Within r2SCAN+rVV10, Cs2ZnSnS4 (C2) is found to have a total magnetic moment per atom of 0.0 Bohr magnetons per atom.

cubic SrHfO3 (Pm-3m) was studied in DD-r2SCANH with spin-orbit coupling, where its calculated band gap equals 6.4 eV. Experiment gives SrHfO3 (Pm-3m) a band gap of 6.1 eV (cubic perovskite).

LiNi2N (P4/mbm, tetragonal) was studied in DFT-r2SCAN (remark: the magnetic order is undecided), where its maximum atomic magnetic moment μ_max equals 0.46 μ_B, its μ_0M equals 0.00 T, its absolute DOS spin polarization at E_F equals 0.0 % and its FM stabilisation energy against the most favourable competing order equals -1 meV per magnetic atom.

RbBi2F7 (Cmm2) was studied in HSE06 with spin-orbit coupling, where its ΔE_g (smallest vertical gap minus band gap, HSE06 with SOC) equals 0.09 eV and its E_g(HSE06) − E_g(HSE06+SOC) equals 0.61 eV.

Within DFT-r2SCAN, CsTaTe3 (Ima2, orthorhombic) is found to have a ratio of the DOS at E_F to the average DOS on the emptier side of 0.32 and an average electronic DOS on the emptier side of E_F of 0.64 per eV per atom.

Within PBEsol+DMFT at 600 K with a fixed double counting, paramagnetic, Fe2Co4AlSi (P4/mmm) (double counting: fixed, kelvin: 600) is found to have an E_g (DMFT, paramagnetic) of 0.0 eV, a largest PM-state long-lived site magnetic moment along one axis calculated with DMFT of 2.5 μ_B and a max. local √⟨m_z²⟩ (DMFT) of 2.75 μ_B.

Within DFT-PBEsol, K2CoH7 (P63mc) is found to have an E_form of -0.2 eV atom⁻¹.

Within r2SCAN+U+rVV10, MnCO3·2H2O (C2/c, monoclinic) is found to have a cell volume per atom of 8 Å3/atom.

Within DFT-HSE06, PtGa2MoO6 (Cmmm) is found to have an E_form of -1.5 eV atom⁻¹.

Within a learned potential, which relaxed it where DFT didn't, V2SiN4 (Fd-3m, cubic) is found to have an equilibrium volume predicted by a machine-learned interatomic potential of 9.24 Å3/atom, a formation energy (MLIP relaxation, no DFT) of -0.882 eV atom⁻¹ and an energy above hull (E_hull) from relaxation with only a machine learning interatomic potential of 223 meV atom⁻¹.

Within r2SCAN+U, double perovskite NiMnSc2O6 (remark: the magnetic order is undecided) is found to have a total magnetic moment per atom of 0.5 Bohr magnetons per atom.

Cu3ScS3 (R-3, rhombohedral) was studied in DFT-r2SCAN, where its cell volume per atom equals 16 Å3/atom.

Within DFT-r2SCAN, TlCu2O4 (C2/c) is found to have a total magnetic moment per atom of 0.0 Bohr magnetons per atom.

Within DFT-r2SCAN, antifluorite copper(I) selenide is found to have a cell volume per atom of 16 Å3/atom. Measurements on Cu2Se (F-43m) find a volume of 16.60 Å³/atom (diffraction).

K2CuP (Cmcm, orthorhombic) was studied in DFT-HSE06, where its total magnetic moment per atom equals 0.0 Bohr magnetons per atom.

Ir2MnSb (I4/mmm, tetragonal) was studied in DFT-r2SCAN, where its cell volume per atom equals 16 Å3/atom.